formula  symmetry  case  functional  result  experiment
CaAuO2  C2/m  -  HSE06  computed min. direct gap 2.477 eV  -
InAl3Sb2As2  Amm2  -  r2SCAN  computed min. direct gap 0.690 eV  -
Al3PSb2  I-4m2  -4.5% (001) biaxial strain  GLLB-SC  computed min. direct gap 1.450 eV  -
dimagnesium tricarbide (Mg2C3)  C2/m  +3% equibiaxial strain in (100), other strain components zero  HISS  computed min. direct gap 3.103 eV; energy difference ΔE with respect to the unstrained lattice 13.87 meV per atom; average of the two in-plane principal stresses (tension taken as positive) 6.421 GPa  -
BeZn3Te4  R3m  -  WC  computed min. direct gap 1.439 eV  -
In2B2AsP3  Pm  -  B3PW91  computed min. direct gap 1.219 eV  -
anti-ReO3 tricopper nitride  -  -  CAM-B3LYP  computed min. direct gap 4.482 eV  Cu3N (Pm-3m): smallest direct gap = 1.9 eV (direct Tauc gap, N-rich film sputtered in N2+Ar at 5.0 Pa, surface oxidised, transmission)
Ba2CaF6  Immm  -  r²SCAN+rVV10  computed min. direct gap 7.238 eV  -
MgLa2SiO6  R-3  -  r²SCAN+D3(BJ)  computed min. direct gap 4.614 eV  -
lanthanum orthoniobate (LaNbO4)  Cmc21  -  EV93  computed min. direct gap 3.428 eV  LaNbO4 (monoclinic fergusonite, C2/c): band gap = 4.35 eV (powder, UV-vis diffuse reflectance)
Li2InGaSe4  I-4  under 3 GPa pressure  HSE06  computed min. direct gap 3.049 eV  -
In3GaP4  Pmm2  in the unit cell of In3GaAs4  r²SCAN+D4  computed min. direct gap 0.615 eV  In0.75Ga0.25P (P63mc): band gap = 1.6 eV (nanostructure, 10 K, photoluminescence assigned to band-to-band emission)
CaPbF6  Fm-3m  at 8 GPa  HSE06  computed min. direct gap 6.672 eV  -
CaBi2O4  C2/m  -  HISS  computed min. direct gap 3.583 eV  -
SnGeSi4  P3m1  under 1 GPa pressure  HSE06  computed min. direct gap 0.939 eV  -
KNa2SbSeS3  Cm  -  evGW@r²SCAN  computed min. direct gap 4.491 eV  -
Ca3SSe2  Immm  -  GW (G0W0 from r²SCAN)  computed min. direct gap 4.552 eV  -
BiP3  R3  -  rSCAN  computed min. direct gap 0.837 eV  -
Ge2Si  P-3m1  -0.75% (0001) biaxial strain  HSE06  computed min. direct gap 1.296 eV  -
SrLuAgSe3  Cmcm  -  HSE12+SOC  computed min. direct gap 2.663 eV  -
MgZn3Se3Te  P3m1  +0.5% biaxial strain in the (11-20) plane  PBEsol  computed min. direct gap 0.491 eV  -
RbLiMgS2  I-4m2  -  TPSSh  computed min. direct gap 4.394 eV  -
HfZr2SiC4  P3m1  -0.75% (11-20) biaxial strain  HSE06  computed min. direct gap 1.702 eV  -
chalcopyrite-type BeSiP2  -  -  LDA  computed min. direct gap 0.973 eV  -
wurtzite indium monoarsenide  -  -3% (0001) biaxial strain  sX-LDA  computed min. direct gap 0.155 eV  InAs (wurtzite, P63mc): band gap = 0.48 eV (nanostructure, 10 K, polarized photocurrent spectroscopy)
RbPbIrH6  P3m1  -  optB88-vdW  computed min. direct gap 2.186 eV  -
Ga4BAs5  R3m  -0.5% uniaxial strain along [11-20]  HSE06  computed min. direct gap 0.625 eV; energy difference ΔE with respect to the unstrained lattice 0.219 meV per atom; σ (uniaxial, tension positive) -0.666 GPa  -
NaLiCdTiO4  I-4  +3% equibiaxial strain in (001), other strain components zero  HSE06  computed min. direct gap 5.100 eV  -
Sr2HfZrO6  Pm  -  r²SCANh  computed min. direct gap 4.966 eV  -
Cs2LiInCl6  Fm-3m  under 1 GPa pressure  HSE12s  computed min. direct gap 4.593 eV  -
Ca2Si3O8  C2/m  in the unit cell of Ca2Ge3O8  HSE06  computed min. direct gap 5.859 eV  -
SrBiS2Cl  C2/m  -  AM05  computed min. direct gap 2.041 eV  -